According to PBEsol, neutral antisite lead on the antimony sublattice in Pb$_5$Sb in R32 (24-site supercell, μ_Pb at the Pb-rich limit) has a formation energy E$_f$ of -0.01 eV. According to PET-OMat-S (machine-learned potential), PdPt$_3$ (111) in Pm$\bar{3}$m (slab thickness = 6.9 Å) has an E$_{surf}$ of 1.50 J/m2. At the r2SCAN level, LaWB4 in Cmmm shows a mean atomic volume of 11.6 Å3/atom. At the HSE06@PBE level, a sheet of SnGeS2Se2 in Cm (1 layer) shows a calculated VBM–CBM gap of 0.98 eV. According to GFN1-xTB (tight binding), Al$_2$Ga$_6$PAs$_7$ in Cm has a VRH shear modulus G of 29.31 GPa, a VRH-averaged elastic modulus E of 74.94 GPa, a highest phonon frequency at q = 0 for the cell used in the calculation of 341.1 cm-1, an excess enthalpy over a mechanical mixture of Cm Ga$_8$PAs$_7$ and Cm Al$_8$PAs$_7$ of -21.85 meV atom⁻¹, a ν$_{VRH}$ of 0.279 and a Vickers hardness H$_V$ from an empirical formula of 4.425 GPa. At the PBE+D3 level, In4SbP3 in P-43m shows a mean atomic volume of 28.6 Å3/atom. According to SevenNet-0 (machine-learned potential), LaYSc$_2$O$_6$ in R3 has a bulk modulus of 116 GPa. According to PBEsol, Cs$_3$RbBa$_4$I$_{12}$ in Pm has an electron effective mass of 0.95 m_e. At the PBEsol level, ScBr2Cl in Pm shows a Debye temperature (elastic) of 150.6 K. According to r2SCAN, chalcopyrite CdSiAs$_2$ (110) in I$\bar{4}$2d (slab thickness = 6.3 Å) has an EA of 4.68 eV. When CdSiAs2 (chalcopyrite, I-42d) is measured, the electron affinity is 3.85 eV. According to HSE06+D3(BJ), ruthenium on the tantalum site in ferroelectric LiTaO$_3$ (1 out of 8) (remark: doubtful) has a calculated widest band gap in the vicinity of the Fermi level of 2.634 eV. Measurements on undoped LiTaO3 (R3c) find a band gap of 4.7 eV. According to LDA, silicon on the indium site (next to 1 S and 3 Te) in In$_2$Te$_2$S in Cm (1 out of 12) has a density of states within about 0.4 eV of the Fermi energy of 0.203 states/eV per atom. According to PBEsol, YS in Immm has a mean atomic volume of 20.3 Å3/atom. When YS (Fm-3m) is measured, the volume is 20.65 Å³/atom (diffraction). According to PBEsol, neutral antisite nickel on the zirconium sublattice in ZrNi$_2$ in Fd$\bar{3}$m (24-atom host supercell) has an avg. 1NN radial relaxation around the defect (+ outward, − inward) of -0.051 Å and a largest host-atom relaxation distance of 0.336 Å. According to WC, the (110) surface of VNiSi in F-43m (3.9 Å film) has a largest local spin magnetic moment μ$_{spin}$ of 1.083 Bohr magnetons. At the r2SCAN level, hcp Re (10$\bar{1}$1) in P6$_3$/mmc (slab thickness = 10.5 Å) shows a density of states within about 0.2 eV of the Fermi energy of 0.903 states/eV per atom. According to SevenNet-l3i5 (machine-learned potential), neutral antisite silicon on the carbon sublattice in ordered Sn$_{0.25}$Si$_{0.75}$C in P$\bar{4}$3m (64-atom supercell, elemental reference states) has a formation energy E$_f$ of 1.88 eV. At the MACE-MPA-0 (machine-learned potential) level, bismuth on the magnesium site in akimotoite (MgSiO$_3$) in R$\bar{3}$ (1 out of 8) shows a substitution energy of 6.90 eV. According to PBE, SnSe2O6 in P21/c (remark: doubtful: it includes the strain energy of another functional's geometry) has an enthalpy of formation of -1.02 eV/atom. According to PBEsol, the (001) surface of MnP-type IrSi in Pnma (6.3 Å film) has a vacuum work function of 4.97 eV. In experiments on IrSi (Pnma), the work function is 5.08 eV (photoemission in UHV). According to PBEsol, a (0001) film of Nb2Mn (about 11 Å thick ({111} on the underlying cubic axes), with Ti for the outermost Nb) (remark: doubtful) has a vacuum work function of 3.28 eV. According to LDA, gallium on the lead site (site 2 of 3) in Pb$_3$ZrTi$_2$O$_9$ in P4mm (1 out of 6) (remark: doubtful) has a total spin moment m$_s$ of the cell of 0.365 Bohr magnetons and a largest local spin magnetic moment μ$_{spin}$ of 0.241 Bohr magnetons. At the PBEsol level, Zr$_4$CrN$_5$ (010) in Immm (slab thickness = 9.0 Å) shows a mean nearest-neighbor separation of 2.159 Å, a height difference between the highest and lowest nuclei in the film of 7.011 Å and a smallest interatomic separation of 2.076 Å. According to PBE, magnesium on the gallium site (site 3 of 3) in InGa$_3$As$_2$Sb$_2$ in P3m1 ((0001)-oriented, in-plane biaxial strain of +1.6%, 1 of 12 sites doped) has a cell length a of 4.360 Å, a length of lattice vector c of 14.21 Å, an average distance from the impurity site to the 4 nearest atoms of 2.700 Å and a ΔV/V (per-atom volumes) of 0.472 %. According to PBE+D3(BJ), 6R-CaSi$_2$ in R$\bar{3}$m has a density of states within about 0.4 eV of the Fermi energy of 0.183 states/eV per atom. According to PBEsol, a neutral O vacancy in wurtzite MgO in P63mc (36-atom cell) has an avg. 1NN radial relaxation around the defect (+ outward, − inward) of 0.006 Å and a largest host-atom relaxation distance of 0.052 Å. At the HSE06 level, Sr$_2$Ca$_2$Bi$_2$O (100) in Imm2 (slab thickness = 4.8 Å) shows a calculated smallest direct gap of 0.973 eV. At the PBE level, the (010) surface of HfPtSi2 in Pmc21 (6.8 Å film) shows a mean nearest-neighbor separation of 2.521 Å, a height difference between the highest and lowest nuclei in the film of 5.825 Å and a smallest interatomic separation of 2.483 Å. At the MACE-MPA-0 (machine-learned potential) level, a neutral europium vacancy in rock-salt EuO (32-site supercell, μ_O at the O-rich limit) shows a formation energy E$_f$ of -4.00 eV. According to PBEsol, a neutral nitrogen vacancy (site 5 of 6) in InGa$_5$N$_6$ in P3m1 (36-atom host supercell) (remark: doubtful: the moment doesn't fit the electron count, so bands are partly filled on this k-mesh) has a calculated widest band gap in the vicinity of the Fermi level of 0.840 eV and a calculated E$_{LUMO}$ − E$_{HOMO}$ of 0.000 eV. According to LDA, a neutral cadmium vacancy in CdTe in I$\bar{4}$m2 ((001) biaxial strain ε = +0.75%, 32-atom cell, Te-rich limit) has a formation energy E$_f$ of 1.48 eV. According to PET-OMAD-S (machine-learned potential), the neutral palladium self-interstitial in PdTaNbS$_6$ in Cm (27-atom supercell, elemental reference states) (remark: doubtful: it includes the strain energy of another functional's geometry) has a formation energy E$_f$ of -0.45 eV.